formula	symmetry	case	theory	theoretical lowest direct band-gap energy E_dir [eV]	measured
ZnO	F-43m	+1% uniaxial strain along [001]	GW (G0W0@PBE)	1.795	unstrained ZnO (zinc blende, F-43m): band gap 3.27 eV
tetragonal perovskite PbTiO3	-	+1% biaxial strain in the (001) plane	r2SCAN	2.539	-
wurtzite AlN	-	at 1.5 GPa	PBEsol	4.173	AlN (P63mc) at ambient pressure: band gap 6.28 eV
half-Heusler TiCoSb	F-43m	at 8 GPa	B3LYP	3.111	-
2H-LiNbS2	-	-1% uniaxial strain along [0001]	HSE06	2.184	-
alpha-CsCl	-	at 3 GPa	GW (G0W0@PBE)	7.538	CsCl (Pm-3m) at ambient pressure: band gap 8.3 eV
tetragonal rutile SnO2	-	at 1.5 GPa	HSE06	2.720	SnO2 (tetragonal, P42/mnm) at ambient pressure: band gap 3.6 eV
cubic K3Sb	-	-	PBE	0.875	band gap 1.4 eV (cubic, p-type photocathode)
3C-SiC	F-43m	-	PBE	4.537	smallest direct gap 6.0 eV (cubic, 300 K)
ScAlN2	P4/mmm, tetragonal	+1.2% uniaxial strain along [110]	B3LYP	2.292	-
zinc-blende ZnS	-	-0.8% uniaxial strain along [111]	mBJ	3.782	unstrained ZnS (β, F-43m): band gap 3.6 eV (0 K)
KI	Fm-3m	at 4 GPa	GW (G0W0@PBE)	6.482	KI (Fm-3m) at ambient pressure: band gap 6.3 eV
RbScS2	R-3m, rhombohedral	-	r2SCAN	2.898	-
CsCl-type CsBr	Pm-3m, cubic	-	r2SCAN	5.175	band gap 7.3 eV
GaAlN2	P3m1	+2% biaxial strain in the (0001) plane	LDA	2.633	-
CdZnS2	P-4m2, tetragonal	-1.2% biaxial strain in the (001) plane	HSE06@PBE	2.520	-
rock-salt KCl	-	-	GW (G0W0@PBE)	8.165	band gap 8.1 eV (threshold of recombination-luminescence excitation)
Ga2AlN3	I-4m2, tetragonal	-	HSE06@PBE	3.761	Ga2AlN3 (alloy, P63mc): band gap 4.09 eV (film, photoluminescence peak)
rhombohedral KNbO3	-	-2.25% biaxial strain in the (0001) plane	HSE06@PBE	4.584	-
cubic K3Bi	Fm-3m	-	HSE06@PBE	0.735	-
antifluorite Na2S	-	-	HSE06	3.539	-
ZnAl2O4 spinel	Fd-3m, cubic	at 12 GPa	HSE06@PBE	6.428	-
Zn4S3Se	P-43m, cubic	-	r2SCAN	2.432	-
GaAlBAs3	P3m1, trigonal	+1% biaxial strain in the (11-20) plane	GW (G0W0@PBE)	0.765	-